{"formula": "double perovskite Ba2CaOsO6", "case": "-0.5% biaxial strain parallel to (111)", "xc": "PET-OMat-S (machine-learned potential)", "remark": "not the ground state", "volume per atom [Å^3/atom]": 15.0, "experiment": "unstrained Ba2CaOsO6 (Fm-3m): volume 14.60 Å³/atom (diffraction)"}
{"formula": "manganese(II) oxide (MnO)", "sg": "#166", "xc": "PBE0", "maximum atom-resolved spin moment [Bohr magnetons]": 4.256, "experiment": "ordered moment 4.45 μB (AF rB1 (rhombohedrally distorted B1), for Mn)"}
{"formula": "HfVO4", "sg": "#14", "xc": "DFT (PBE)", "remark": "doubtful", "N(E) within ~0.4 eV of EF [states/eV per atom]": 0.416, "near-EF spin polarization [%]": 97.77}
{"formula": "TaMnFe4", "sg": "#187", "xc": "DFT (PBEsol)", "magnetic moment per atom [μB per atom]": 1.63}